Calculated properties

marcasite-type RuSb<sub>2</sub> [#58], point defect Bi<sub>Sb</sub>, 1 in 16; DFT (PBEsol); lattice parameter a: 5.970 Å; b: 6.679 Å; length of lattice vector c: 3.183 Å; average distance from the impurity site to the 6 nearest atoms: 2.906 Å; change in cell volume per atom: 0.736 %
HfZrNb<sub>2</sub>O<sub>8</sub> [#89]; MACE-MPA-0 (machine-learned potential); V/N: 11.3 Å³ per atom
alpha-CdP<sub>2</sub>(010) slab, 11.0 Å film; DFT (PBE); computed lowest direct band-gap energy E<sub>dir</sub>: 0.883 eV; vs measured: bulk CdP2 (P43212): band gap 2.02 eV (single crystal, 293 K)
LiBaBi [P-6m2], (11-20) surface, 12.1 Å film; r2SCAN meta-GGA (remark: doubtful: it includes the strain energy of another functional's geometry); surface formation energy: 0.67 J m-2
rutile-type SiO<sub>2</sub>(100) slab, 6.4 Å film; DFT (PBEsol); CBM depth below vacuum: 4.19 eV; vs measured: SiO2 (phase not stated): electron affinity 0.9 eV
B2 ScRh(110) slab, 6.8 Å film; DFT (PBEsol); surface formation energy: 1.84 J m-2
galena (PbS) [Fm-3m], (110) surface, 8.5 Å film; HSE06 hybrid DFT; ionization potential: 5.16 eV; vs measured: PbS (Fm-3m): ionisation energy 5 eV (photoemission threshold)
La3Sc [Pm-3m]; DFT-LDA (remark: doubtful); enthalpy of mixing ΔH<sub>mix</sub> with respect to pure Fm-3m lanthanum and Fm-3m scandium: 18.75 meV per atom
2H-Ag; DFT (PBEsol); density of electronic states g(E) within roughly 0.2 eV on either side of the Fermi level: 0.279 states/eV per atom; average Fermi velocity: 13.37 10⁵ m/s
AgIn, (100) film, about 7 Å thick (on the ordered crystal's own axes), with Al for the outermost In; DFT (PBE); mean NN distance: 2.857 Å; vertical distance between the top and bottom atoms: 4.634 Å; nearest-neighbor distance between a substituted site and the rest of the film: 2.833 Å
BaTa2O6 [Pbam], (100) surface, 6.1 Å film; DFT (PBE); computed band gap: 2.88 eV; vs measured: bulk BaTa2O6 (orthorhombic): band gap 4.1 eV
Al<sub>2</sub>PAs [#160], point defect Al<sub>i</sub><sup>0</sup>, 28-atom cell, from the pure elements; DFT (PBE); formation enthalpy: 3.44 eV
HgCdSeTe [#25], point defect Cu<sub>i</sub><sup>0</sup>, 32-atom cell, from the pure elements; PET-OMAD-S (machine-learned potential); formation enthalpy: 0.86 eV
Sn<sub>3</sub>Si<sub>4</sub>Ge<sub>7</sub> [#160]; SCAN; formation energy per atom: 0.10 eV atom⁻¹
zinc-blende SiGe(110) slab [#216], 5.9 Å film, hydrogen-capped; HSE06@PBE; CBM depth below vacuum: 2.88 eV
TiWN [P3m1], (11-20) surface, 6.0 Å film; DFT (PBEsol); mean NN distance: 2.006 Å; z<sub>max</sub> − z<sub>min</sub> of the slab's atomic positions: 4.396 Å; minimum distance between any two atoms: 1.969 Å
Cu<sub>4</sub>InGa<sub>3</sub>O<sub>8</sub> [#10], point defect Al<sub>Ga</sub> (site 1 of 3), 1 in 6; DFT (PBEsol); computed largest eigenvalue gap in the neighborhood of the Fermi level: 0.782 eV; computed gap between the highest occupied and lowest unoccupied levels: 0.782 eV
BiSb3Te4Se2, sheet; DFT-LDA (remark: doubtful: it includes the strain energy of another functional's geometry); enthalpy of mixing from the two-dimensional end members Bi<sub>2</sub>Te<sub>2</sub>Se and Sb<sub>2</sub>Te<sub>2</sub>Se of the same structure type: 5.011 meV per atom
Mn<sub>3</sub>FeCo<sub>4</sub>B<sub>4</sub> [#38]; PET-OMat-S (machine-learned potential); B<sub>0</sub>: 207 GPa
LaAlGe [#109], point defect Ge<sub>Al</sub><sup>0</sup>, 30-atom cell; DFT (PBE); density of electronic states g(E) within roughly 0.4 eV on either side of the Fermi level: 0.370 states/eV per atom
WMo₂TaCN₃ [No. 156]; revPBE+SOC (remark: doubtful: it includes the strain energy of another functional's geometry); alloy formation enthalpy from the P3m1 parent compounds TaMo<sub>3</sub>CN<sub>3</sub> and TaW<sub>3</sub>CN<sub>3</sub>: -11.75 meV per atom
BiSb3Se3Te3 [Cm], sheet, 1 layer; vdW-DF; computed band gap: 0.93 eV
GaAlO<sub>3</sub> [#8]; r2SCAN meta-GGA; computed band gap: 3.68 eV; vs measured: GaAlO3 (alloy, R-3c): band gap 6.45 eV (film, XPS energy-loss onset)
δ-AuSn; DFT (PBEsol); density of electronic states g(E) within roughly 0.4 eV on either side of the Fermi level: 0.338 states/eV per atom
Pt<sub>3</sub>NiSi<sub>4</sub> [#6]; MACE-MPA-0 (machine-learned potential); Hill-averaged shear modulus G<sub>H</sub>: 71.04 GPa; Young's modulus E in the Hill approximation: 188.2 GPa
RuGe [#221], point defect Au<sub>Ru</sub>, 1 in 16; optB88-vdW (remark: doubtful: it includes the strain energy of another functional's geometry); energy of substitution: 1.69 eV
Cu<sub>4</sub>SeTe<sub>3</sub> [#187]; DFT (PBEsol); lattice parameter a: 4.106 Å; length of lattice vector c: 10.38 Å
SrAuSi3 [I4mm], Pd substituting for Au, 1 in 5; r2SCAN meta-GGA; density of electronic states g(E) within roughly 0.4 eV on either side of the Fermi level: 0.281 states/eV per atom
CuAl<sub>3</sub>(010) slab [#166], 5.6 Å film; r2SCAN meta-GGA (remark: doubtful); density of electronic states g(E) within roughly 0.2 eV on either side of the Fermi level: 0.359 states/eV per atom
Bi<sub>2</sub>Sb<sub>2</sub>S<sub>3</sub>Te<sub>3</sub> [#8]; r2SCAN+D3(BJ); harmonic average of the effective mass of holes over crystal directions: 0.180 m_0
In<sub>4</sub>GaAlAsP<sub>5</sub> [#8]; DFT (PBE); formation energy per atom: -0.30 eV atom⁻¹
Li<sub>7</sub>TaO<sub>6</sub> [#146], point defect Ni<sub>Li</sub> (site 3 of 3), 7.14% Ni; DFT-LDA; net μ<sub>spin</sub> per cell: 1 μB; largest local magnetic moment (spin contribution): 0.893 μB